Compound & Symmetry & System & Method & Remark & Result & expt. \\
\hline
orthorhombic silver sesquioxide & Fdd2 & (110) surface & the study of adsorption in HSE06 (starting from r2SCAN's structures) & - & adsorption energy of H by HSE06 -3.40 eV & - \\
chalcopyrite silver aluminum ditelluride & - & - & r2SCAN+rVV10 & - & density 5.36 g/cm³; energy above competing phases -32 meV/atom; cohesive energy 3.38 eV/atom & - \\
Sc3Zr8WN12 & C2/m & - & DFT (r2SCAN) & - & density 7.21 g/cm³; cohesive energy 6.99 eV/atom; states at Fermi level 0.333 per eV per atom & - \\
Y2Ru3Si3 & P4/nmm & - & DFT (r2SCAN) & - & bulk modulus 133 GPa & - \\
cubic Sc2Hf6N7 & Fm-3m & - & DFT (LDA) & - & shear modulus 164 GPa; Young's modulus 406 GPa & - \\
tetragonal LiSn2Te3 & P4/mmm & - & r2SCAN+rVV10 & - & shear modulus 18 GPa; Young's modulus 47 GPa & - \\
triclinic Ca2Si3O8 & P-1 & - & hybrid DFT (HSE06) & - & magnetic moment 0.0 μB/atom & - \\
palmierite-type strontium orthovanadate & - & - & DD-r2SCANH with spin-orbit coupling & - & excess of the least direct gap over the band gap by DD-r2SCANH 0.20 eV & - \\
triclinic iron orthovanadate & - & - & r2SCAN+U & - & largest atomic moment 3.99 μB; magnetisation 0.00 T; lead of parallel spins over the best other order -10 meV per magnetic atom & ordered moment = 4.51 μB (for Fe, the largest of three sites, along the ellipse's major axis, at 2 K, by neutron diffraction) \\
monoclinic YBiO4 & P2_1/c & (100) surface & HSE06, as a correction to r2SCAN+rVV10 & about 1.6 eV more on a face of like energy; a learned potential puts a cut that couldn't be used 0.29 J/m² lower & ionisation energy by HSE06 6.52 eV; electron affinity by HSE06 at the most stable face 3.93 eV & - \\
tetragonal YScMg14 & P4/mmm & - & DFT (r2SCAN) & - & volume 23 Å³/atom & - \\
Mg2VRh4Al & Fd-3m & - & DFT (r2SCAN) & - & bulk modulus 184 GPa & - \\